DFT results

When SnVMoS6 [P3m1] (at 1 GPa) is calculated with rev-vdW-DF2, the a-axis length is 3.392 angstrom, the c lattice constant is 16.91 angstrom, the D_calc is 4.511 g/cc, the mean nearest-neighbour (NN) spacing is 2.452 angstrom, the shortest Mo–neighbor distance in the first coordination shell is 2.451 angstrom and the maximum distance from Mo to its first-shell neighbors is 2.451 angstrom.

We ran DFT (PBEsol) on CsGdSeS [P2/m] and found that its a-axis length is 7.200 angstrom, its unit cell dimension b is 4.158 angstrom, its c lattice constant is 8.448 angstrom, its D_calc is 5.496 g/cc, its mean nearest-neighbour (NN) spacing is 2.975 angstrom and its conventional-cell β is 106.5 deg.

When USbS [P4/nmm] is calculated with DFT (PBEsol), the a-axis length is 3.997 angstrom, the c lattice constant is 8.225 angstrom, the D_calc is 9.902 g/cc and the mean nearest-neighbour (NN) spacing is 2.732 angstrom. In experiments on it, a = 3.937, c = 8.53 Å (ZrSiS type).

We ran HSE06 hybrid DFT on CuGaO2 [Pna21] and found that its a-axis length is 5.425 angstrom, its unit cell dimension b is 6.578 angstrom, its c lattice constant is 5.370 angstrom, its D_calc is 5.729 g/cc, its mean nearest-neighbour (NN) spacing is 1.892 angstrom and its shortest Cu–neighbor distance in the first coordination shell is 2.029 angstrom. Measurements on it find a = 5.46, b = 6.61, c = 5.274 Å (293 K, synchrotron powder X-ray diffraction, on the paper's own axes). Measurements on CuGaO2 (R-3m) find a density of 6.034 g/cm³ (X-ray).

When IrPtCo6Si4 [Pm] (biaxial ε_∥ = +1%, (001) plane) is calculated with DFT (PBEsol), the a-axis length is 5.181 angstrom, the unit cell dimension b is 3.769 angstrom, the c lattice constant is 7.001 angstrom, the D_calc is 10.37 g/cc, the mean nearest-neighbour (NN) spacing is 2.293 angstrom and the shortest Ir–neighbor distance in the first coordination shell is 2.407 angstrom.

We ran r2SCAN meta-GGA on Zr4GaB [P4/mcc] and found that its a-axis length is 6.404 angstrom, its c lattice constant is 5.398 angstrom, its D_calc is 6.682 g/cc, its mean nearest-neighbour (NN) spacing is 2.646 angstrom, its shortest Ga–neighbor distance in the first coordination shell is 2.699 angstrom and its maximum distance from Ga to its first-shell neighbors is 2.881 angstrom.

When Y4FeRuCo2 [Pm] (biaxial ε_∥ = +0.75%, (010) plane) is calculated with DFT (PBEsol), the a-axis length is 5.471 angstrom, the unit cell dimension b is 3.860 angstrom, the c lattice constant is 8.036 angstrom, the D_calc is 6.438 g/cc, the mean nearest-neighbour (NN) spacing is 2.554 angstrom and the shortest Fe–neighbor distance in the first coordination shell is 2.195 angstrom.

We ran r2SCAN meta-GGA on In3Ga5Sb5As3 [Pmm2] and found that its a-axis length is 4.322 angstrom, its unit cell dimension b is 4.335 angstrom, its c lattice constant is 24.55 angstrom, its D_calc is 5.510 g/cc, its mean nearest-neighbour (NN) spacing is 2.623 angstrom and its shortest Ga–neighbor distance in the first coordination shell is 2.536 angstrom.

When TaWCo6 [Pmm2] (+2% biaxial strain in the (001) plane) is calculated with DFT (PBEsol), the a-axis length is 4.136 angstrom, the unit cell dimension b is 5.183 angstrom, the c lattice constant is 4.368 angstrom, the D_calc is 12.74 g/cc, the mean nearest-neighbour (NN) spacing is 2.475 angstrom and the shortest W–neighbor distance in the first coordination shell is 2.513 angstrom.

When CO2 [P42/mnm] (at 3 GPa) is calculated with HSE06+D3, the a-axis length is 4.028 angstrom, the c lattice constant is 4.540 angstrom, the D_calc is 1.984 g/cc, the mean nearest-neighbour (NN) spacing is 1.160 angstrom, the shortest C–neighbor distance in the first coordination shell is 1.160 angstrom and the maximum distance from C to its first-shell neighbors is 1.160 angstrom. Experiment gives CO2 (solid, Pa-3) at ambient pressure a density of 1522 kg/m³ (213 K).

When Nb8Co4SnSb3 [Cm] (biaxial ε_∥ = -1.2%, (100) plane) is calculated with r2SCAN meta-GGA, the a-axis length is 10.82 angstrom, the unit cell dimension b is 7.293 angstrom, the c lattice constant is 7.744 angstrom, the D_calc is 8.784 g/cc, the mean nearest-neighbour (NN) spacing is 2.528 angstrom and the shortest Sb–neighbor distance in the first coordination shell is 2.574 angstrom.

When MoCrGaC [P-3m1] is calculated with r2SCAN meta-GGA, the a-axis length is 2.938 angstrom, the c lattice constant is 12.88 angstrom, the D_calc is 7.919 g/cc and the mean nearest-neighbour (NN) spacing is 2.189 angstrom.

We ran r2SCAN meta-GGA on Cu2SiSe3 [Cc] (biaxial ε_∥ = -0.8%, (010) plane) and found that its a-axis length is 6.624 angstrom, its unit cell dimension b is 11.80 angstrom, its c lattice constant is 6.627 angstrom, its D_calc is 5.300 g/cc, its mean nearest-neighbour (NN) spacing is 2.317 angstrom and its shortest Cu–neighbor distance in the first coordination shell is 2.377 angstrom. Experimentally, Cu2SiSe3 (Cc) has a = 6.669, b = 11.797, c = 6.633 Å (single crystal, single-crystal X-ray diffraction, on the paper's own axes). Experimentally, unstrained Cu2SiSe3 (β, monoclinic, Cc) has a density of 5.237 g/cm³ (X-ray density).

We ran DFT (PBEsol) on PtPd [Pmmn] and found that its a-axis length is 2.748 angstrom, its unit cell dimension b is 3.893 angstrom, its c lattice constant is 5.509 angstrom, its D_calc is 16.99 g/cc and its mean nearest-neighbour (NN) spacing is 2.748 angstrom.

When GaAlBP3 [Cm] is calculated with r2SCAN meta-GGA, the a-axis length is 12.10 angstrom, the unit cell dimension b is 3.607 angstrom, the c lattice constant is 5.231 angstrom, the D_calc is 3.231 g/cc, the mean nearest-neighbour (NN) spacing is 2.116 angstrom and the conventional-cell β is 115.5 deg.

When PtAgCu6 [P4/mmm] is calculated with r2SCAN meta-GGA, the a-axis length is 3.719 angstrom, the c lattice constant is 7.351 angstrom, the D_calc is 11.18 g/cc and the mean nearest-neighbour (NN) spacing is 2.602 angstrom.

When CoNiCu3 [Imm2] (at 5 GPa) is calculated with DFT (PBEsol), the a-axis length is 2.437 angstrom, the unit cell dimension b is 3.572 angstrom, the c lattice constant is 12.27 angstrom, the D_calc is 9.586 g/cc, the mean nearest-neighbour (NN) spacing is 2.424 angstrom and the shortest Co–neighbor distance in the first coordination shell is 2.404 angstrom.

We ran r2SCAN meta-GGA on CuPt-ordered Ga2PAs (at 1.5 GPa) and found that its a-axis length is 3.906 angstrom, its c lattice constant is 19.14 angstrom, its D_calc is 4.834 g/cc, its mean nearest-neighbour (NN) spacing is 2.369 angstrom, its shortest As–neighbor distance in the first coordination shell is 2.410 angstrom and its maximum distance from As to its first-shell neighbors is 2.436 angstrom.

When Mn2CoNi [Cmmm] is calculated with DFT (PBEsol), the a-axis length is 4.845 angstrom, the unit cell dimension b is 7.000 angstrom, the c lattice constant is 2.423 angstrom, the D_calc is 9.194 g/cc and the mean nearest-neighbour (NN) spacing is 2.423 angstrom.

We ran r2SCAN meta-GGA on CsY5S8 [C2/m] (biaxial ε_∥ = -3.6%, (001) plane) and found that its a-axis length is 19.66 angstrom, its unit cell dimension b is 3.856 angstrom, its c lattice constant is 9.967 angstrom, its D_calc is 3.771 g/cc, its mean nearest-neighbour (NN) spacing is 2.727 angstrom and its shortest Cs–neighbor distance in the first coordination shell is 3.714 angstrom.

We ran r2SCAN meta-GGA on MgCd2Zn2O5 [I-4m2] and found that its a-axis length is 3.344 angstrom, its c lattice constant is 24.19 angstrom, its D_calc is 5.644 g/cc, its mean nearest-neighbour (NN) spacing is 2.025 angstrom, its shortest Cd–neighbor distance in the first coordination shell is 2.196 angstrom and its maximum distance from Cd to its first-shell neighbors is 2.198 angstrom.

We ran r2SCAN meta-GGA on CaZnO2 [P21/m] (at 2 GPa) (remark: doubtful: a label or description may not fit the structure that was computed) and found that its a-axis length is 3.357 angstrom, its unit cell dimension b is 4.656 angstrom and its c lattice constant is 6.606 angstrom.

We ran r2SCAN meta-GGA on Ti2GaN [P63/mmc] (under uniaxial strain of +2.25% in the [0001] direction) and found that its a-axis length is 2.981 angstrom, its c lattice constant is 13.55 angstrom, its D_calc is 5.715 g/cc, its mean nearest-neighbour (NN) spacing is 2.263 angstrom, its shortest N–neighbor distance in the first coordination shell is 2.082 angstrom and its maximum distance from N to its first-shell neighbors is 2.082 angstrom. Measurements on unstrained Ti2GaN (P63/mmc) find a = 3 Å. Measurements on unstrained Ti2GaN (hexagonal, P63/mmc) find a density of 5.73 g/cm³ (calculated from lattice parameters).

We ran r2SCAN+D3(BJ) on C3H6N8O6 [P-1] and found that its a-axis length is 6.269 angstrom, its c lattice constant is 10.28 angstrom, its D_calc is 1.848 g/cc, its mean nearest-neighbour (NN) spacing is 1.162 angstrom, its shortest C–neighbor distance in the first coordination shell is 1.078 angstrom and its maximum distance from C to its first-shell neighbors is 1.420 angstrom. As measured, C3H6N8O6 (P-1) has a = 6.401, b = 7.644, c = 10.107 Å (single crystal, 298 K, single-crystal X-ray diffraction, on the paper's own axes).